Calculated properties

crystal  symmetry  system  theory  remark  result  lab value
LaYTa2O8  P2  -  SevenNet-l3i5+D3(BJ) (machine-learned potential)  -  bulk modulus B 139 GPa  -
BaCaSi4  C2221  +2.25% (010) biaxial strain  SevenNet-0 (machine-learned potential)  -  cell volume per atom 24.0 Å³/atom  -
Zn2Si  Fd-3m  -  PET-MAD-S 1.6 (machine-learned potential)  -  lowest optical phonon frequency at Γ (imaginary shown as negative) -121.1 cm^-1  -
Zn4S3O  P3m1  -1% (0001) biaxial strain  PBEsol  -  energy difference ΔE with respect to the unstrained lattice 2.135 meV/atom; average in-plane stress (tensile positive) -1.581 GPa  -
CoPtNi2  Pmmm  -  WC  -  net spin moment 0.89 Bohr magnetons per atom  -
calcite-type ScBO3  -  -  revTPSS  -  cell volume per atom 10.2 Å³/atom  volume = 9.93 Å³/atom (diffraction)
SnS2  -  sheet  HSE06@PBE  -  conduction band minimum below the vacuum level 5.01 eV  -
LaNbS4  I-4m2  at 3 GPa  PBEsol  -  a-axis lattice constant 5.023 Å; cell length c 12.26 Å; ρ 3.866 g/cc; ⟨dNN⟩ 2.447 Å; avg. NN distance at the La site (6 neighbors) 2.723 Å  -
Li4BiH4  I4/m  -  rSCAN  -  cell volume per atom 11.1 Å³/atom  -
pyrite-type GeO2  -  -  HSE06@PBE  -  theoretical direct band gap 2.142 eV  GeO2 (rutile, P42/mnm): band gap = 4.68 eV
GaBNP  P-6m2  +2.4% biaxial strain parallel to (0001), zero out-of-plane strain  PBE+D4  doubtful: the gap is so narrow that the bands may be crossed or inverted  theoretical bandgap energy 0.13 eV  -
Sc2GaAlO6  Cm  cell parameters taken from In2GaAlO6  LAK  -  theoretical direct band gap 4.513 eV  -
Au2Mn2AsSb  P4mm  -  PBEsol  -  ΔHf 0.11 eV per atom  -
In3GaTe4  I-42m  -  PBEsol  -  cell volume per atom 29.5 Å³/atom  -
Al2PBr  R-3m  under 2 GPa pressure  PBE  -  a-axis lattice constant 3.737 Å; cell length c 19.80 Å; ρ 3.429 g/cc; ⟨dNN⟩ 2.623 Å; shortest Al–neighbor distance in the first coordination shell 2.516 Å; maximum distance from Al to its first-shell neighbors 2.516 Å  -
HfSi3C4  P3m1  under 6 GPa pressure  PBEsol  -  electron effective mass 0.41 m₀  -
hexagonal CdTe  -  -  PBEsol  doubtful  mean high-frequency relative permittivity 9.022; orientationally averaged refractive index in the long-wavelength limit 3.004  CdTe (F-43m): electronic permittivity = 7.21, refractive index = 2.69 (at 10000 nm, 298 K)
NiFe  C2/m  -3% uniaxial strain along [010]  PBE  -  a-axis lattice constant 9.410 Å; b 2.433 Å; cell length c 4.433 Å; ρ 8.497 g/cc; ⟨dNN⟩ 2.433 Å; shortest Fe–neighbor distance in the first coordination shell 2.433 Å  unstrained NiFe (tetrataenite, P4/mmm): density = 8.275 g/cm³ (calculated from cell)
InAl2Sb2As  Imm2  -  PBEsol  -  electron effective mass 0.06 m₀  -
W3Mo5N8  P-6m2  -0.75% (0001) biaxial strain  PBEsol  -  theoretical bandgap energy 0.00 eV  -
Fe2PtPdNi8  P2/m  +3% (001) biaxial strain  PET-OMat-S (machine-learned potential)  -  energy difference ΔE with respect to the unstrained lattice 20.91 meV/atom; average in-plane stress (tensile positive) 9.236 GPa  -
ScTaO4  Pnc2  +1.6% uniaxial deformation along [001], cell otherwise fixed  HSE06+D3(BJ)  -  theoretical direct band gap 5.240 eV  -
Cs2SnPbCl6  P4/mmm  -  PBEsol+D3(BJ)  doubtful: it includes the strain energy of another functional's geometry  ΔHf -1.61 eV per atom  -
ScInN2  P3m1  +0.75% (0001) biaxial strain  PET-OMat-S+D3(BJ) (machine-learned potential)  -  cell volume per atom 15.0 Å³/atom  -